First-principles data

compound & space group & functional & remark & result & lab value \\
\hline
Zn14Co3La2 & R-3m & r²SCAN & - & maximum magnetic moment on an individual atom 1.60 μ_B; magnetization 0.00 T; absolute value of the spin polarization at E_F 0.0 %; magnetic energy difference ΔE = E_other − E_FM (lowest-energy other order) -16 meV per magnetic atom & - \\
Ni3Sc2S6 & P-31m & r²SCAN & - & maximum magnetic moment on an individual atom 1.43 μ_B; magnetization 0.00 T; magnetic energy difference ΔE = E_other − E_FM (lowest-energy other order) -30 meV per magnetic atom & - \\
Mn3Li2O6 & C2/m & r²SCAN & - & maximum magnetic moment on an individual atom 3.17 μ_B; magnetization 0.00 T; magnetic energy difference ΔE = E_other − E_FM (lowest-energy other order) -56 meV per magnetic atom & - \\
La2Co7 & R-3m & r²SCAN & - & maximum magnetic moment on an individual atom 1.88 μ_B; magnetization 0.81 T; absolute value of the spin polarization at E_F 69 %; magnetic energy difference ΔE = E_other − E_FM (lowest-energy other order) 48.1 meV per magnetic atom & La2Co7 (P63/mmc): saturation moment per atom 0.733 μB \\
Ru2TcLiSi2 & I4/mmm & r²SCAN & - & maximum magnetic moment on an individual atom 0.98 μ_B; magnetization 0.16 T; absolute value of the spin polarization at E_F 26 %; magnetic energy difference ΔE = E_other − E_FM (lowest-energy other order) 14.5 meV per magnetic atom & - \\
Co2FeTa & P4/mmm & r²SCAN & - & maximum magnetic moment on an individual atom 3.15 μ_B; magnetization 1.47 T; absolute value of the spin polarization at E_F 23 %; magnetic energy difference ΔE = E_other − E_FM (lowest-energy other order) 10 meV per magnetic atom & - \\
CmHfTa3C5 & P63mc & r²SCAN & the magnetic order is undecided & maximum magnetic moment on an individual atom 6.33 μ_B; magnetization 0.00 T; absolute value of the spin polarization at E_F 0.0 %; magnetic energy difference ΔE = E_other − E_FM (lowest-energy other order) -2 meV per magnetic atom & - \\
RhBaO3 & Pm-3m & PBEsol & - & maximum magnetic moment on an individual atom 0.59 μ_B; magnetization 0.22 T; absolute value of the spin polarization at E_F 48 %; magnetic energy difference ΔE = E_other − E_FM (lowest-energy other order) 13 meV per magnetic atom & - \\
MnO & P3 & r2SCAN+U & - & maximum magnetic moment on an individual atom 4.01 μ_B; magnetization 0.00 T; magnetic energy difference ΔE = E_other − E_FM (lowest-energy other order) -131 meV per magnetic atom & MnO (Fm-3m): ordered moment 4.58 μB (for Mn) \\
GdLiO2 & Pnma & HSE06 & - & maximum magnetic moment on an individual atom 6.85 μ_B; magnetization 0.00 T; magnetic energy difference ΔE = E_other − E_FM (lowest-energy other order) -2 meV per magnetic atom & - \\
BaFe2P2O8 & C2 & r²SCAN & - & maximum magnetic moment on an individual atom 3.35 μ_B; magnetization 0.00 T; magnetic energy difference ΔE = E_other − E_FM (lowest-energy other order) -19 meV per magnetic atom & BaFe2P2O8 (R-3): ordered moment 5 μB (for Fe, powder neutron diffraction) \\
CoMnO3 & R-3 & r2SCAN+U & - & maximum magnetic moment on an individual atom 2.58 μ_B; magnetization 0.00 T; magnetic energy difference ΔE = E_other − E_FM (lowest-energy other order) -52 meV per magnetic atom & saturation magnetisation 0.161 T (ilmenite, 298 K) \\
Fe2Co3Ca2O10 & P1 & r²SCAN & - & maximum magnetic moment on an individual atom 3.77 μ_B; magnetization 0.00 T; magnetic energy difference ΔE = E_other − E_FM (lowest-energy other order) -5 meV per magnetic atom & - \\
Fe2Mn3Si3 & P63/mcm & r²SCAN & - & maximum magnetic moment on an individual atom 3.20 μ_B; magnetization 1.54 T; absolute value of the spin polarization at E_F 21 %; magnetic energy difference ΔE = E_other − E_FM (lowest-energy other order) 18 meV per magnetic atom & - \\
Li2NiAlO4 & P2/c & r2SCAN+U & - & maximum magnetic moment on an individual atom 0.97 μ_B; magnetization 0.00 T; magnetic energy difference ΔE = E_other − E_FM (lowest-energy other order) -8 meV per magnetic atom & - \\
MnKRb2Cl5 & P4/mmm & r2SCAN+rVV10 & - & maximum magnetic moment on an individual atom 4.33 μ_B; magnetization 0.00 T; magnetic energy difference ΔE = E_other − E_FM (lowest-energy other order) -66 meV per magnetic atom & - \\
BaFeNiAs2 & P4/nmm & r²SCAN & - & maximum magnetic moment on an individual atom 2.91 μ_B; magnetization 0.00 T; absolute value of the spin polarization at E_F 0.0 %; magnetic energy difference ΔE = E_other − E_FM (lowest-energy other order) -236 meV per magnetic atom & - \\
ScFe3O6 & R3 & PBE & - & maximum magnetic moment on an individual atom 3.56 μ_B; magnetization 0.55 T; magnetic energy difference ΔE = E_other − E_FM (lowest-energy other order) -243 meV per magnetic atom & - \\
RbNaFe2O4 & Pc & r²SCAN & - & maximum magnetic moment on an individual atom 3.50 μ_B; magnetization 0.00 T; magnetic energy difference ΔE = E_other − E_FM (lowest-energy other order) -436 meV per magnetic atom & - \\
CuPd2Mn & Fm-3m & r²SCAN & - & maximum magnetic moment on an individual atom 4.12 μ_B; magnetization 0.96 T; absolute value of the spin polarization at E_F 10 %; magnetic energy difference ΔE = E_other − E_FM (lowest-energy other order) 7 meV per magnetic atom & - \\
TcZnCu2O6 & P-1 & r²SCAN & the magnetic order is undecided & maximum magnetic moment on an individual atom 0.58 μ_B; magnetization 0.11 T; absolute value of the spin polarization at E_F 100 %; magnetic energy difference ΔE = E_other − E_FM (lowest-energy other order) 0.0 meV per magnetic atom & - \\
RuNiLiO4 & P2/m & r2SCAN+U & - & maximum magnetic moment on an individual atom 1.61 μ_B; magnetization 0.00 T; magnetic energy difference ΔE = E_other − E_FM (lowest-energy other order) -100 meV per magnetic atom & - \\
InCo2CuTe4 & I-42m & r²SCAN & - & maximum magnetic moment on an individual atom 2.22 μ_B; magnetization 0.00 T; magnetic energy difference ΔE = E_other − E_FM (lowest-energy other order) -158 meV per magnetic atom & - \\
Mn2Cl5 & C2/m & r2SCAN+rVV10 & - & maximum magnetic moment on an individual atom 4.38 μ_B; magnetization 0.00 T; magnetic energy difference ΔE = E_other − E_FM (lowest-energy other order) -6 meV per magnetic atom & - \\
Nb3Zr2Sb3 & P63/mcm & PBE & - & maximum magnetic moment on an individual atom 0.06 μ_B; magnetization 0.02 T; absolute value of the spin polarization at E_F 7 %; magnetic energy difference ΔE = E_other − E_FM (lowest-energy other order) 1 meV per magnetic atom & - \\
VFeCuO5 & C2/c & r²SCAN & - & maximum magnetic moment on an individual atom 3.81 μ_B; magnetization 0.00 T; magnetic energy difference ΔE = E_other − E_FM (lowest-energy other order) -56 meV per magnetic atom & - \\
Y13Ni2Al3 & Immm & r²SCAN & - & maximum magnetic moment on an individual atom 0.84 μ_B; magnetization 0.00 T; absolute value of the spin polarization at E_F 0.0 %; magnetic energy difference ΔE = E_other − E_FM (lowest-energy other order) -8 meV per magnetic atom & - \\
CeLaTeF4 & R3m & HSE06 & - & maximum magnetic moment on an individual atom 0.95 μ_B; magnetization 0.09 T; magnetic energy difference ΔE = E_other − E_FM (lowest-energy other order) 0.0 meV per magnetic atom & - \\
Co17La2 & R-3m & PBE & - & maximum magnetic moment on an individual atom 1.74 μ_B; magnetization 1.19 T; absolute value of the spin polarization at E_F 73 %; magnetic energy difference ΔE = E_other − E_FM (lowest-energy other order) 219 meV per magnetic atom & - \\
antiperovskite PdMn3N & - & PBE & - & maximum magnetic moment on an individual atom 2.78 μ_B; magnetization 0.00 T; absolute value of the spin polarization at E_F 0.0 %; magnetic energy difference ΔE = E_other − E_FM (lowest-energy other order) -170 meV per magnetic atom & - \\
Eu2O2H & R3m & PBE & - & maximum magnetic moment on an individual atom 6.61 μ_B; magnetization 2.09 T; absolute value of the spin polarization at E_F 89 %; magnetic energy difference ΔE = E_other − E_FM (lowest-energy other order) 1 meV per magnetic atom & - \\
Rb4Mn3F12 & Cmmm & r2SCAN+U & the magnetic order is undecided & maximum magnetic moment on an individual atom 4.20 μ_B & - \\